Computed values

* titanium(III) oxychloride (TiOCl) (space group Pmmn, No. 59): r2SCAN+U+rVV10 rate of change of the top mode's frequency with pressure 8.0 cm-1/GPa, Grueneisen coefficient of the highest-lying vibrational mode 0.40, minimum mode Grüneisen parameter γ_min (ω ≥ 50 cm-1) -0.6, volumetric elastic modulus 30 GPa [lab value: bulk modulus 31 GPa (orthorhombic layered oxyhalide, ambient-pressure phase, 300 K, synchrotron x-ray powder diffraction)]
* Ge2SSe3 (space group Cm, No. 8), conduction electrons: HSE06 + spin-orbit coupling maximum power factor divided by relaxation time at room temperature 2.9 ×10¹⁰ W/(m K² s), maximum power factor divided by relaxation time at 600 K 11 ×10¹⁰ W/(m K² s), maximum power factor divided by relaxation time at 900 K 22 ×10¹⁰ W/(m K² s)
* NTi3Zn (space group Cmcm, No. 63): r²SCAN rms displacement of N along the a axis at 298 K 0.061 Å, rms displacement u_rms of N along [010] at T = 298 K 0.067 Å, 298 K rms displacement ⟨u_c²⟩^(1/2) of nitrogen atoms 0.063 Å
* indium monosulfide (InS) (space group Pnnm, No. 58), at 600 K: r²SCAN 50% thermal conductivity accumulation frequency 31 cm⁻¹, 90% thermal conductivity accumulation frequency 85 cm⁻¹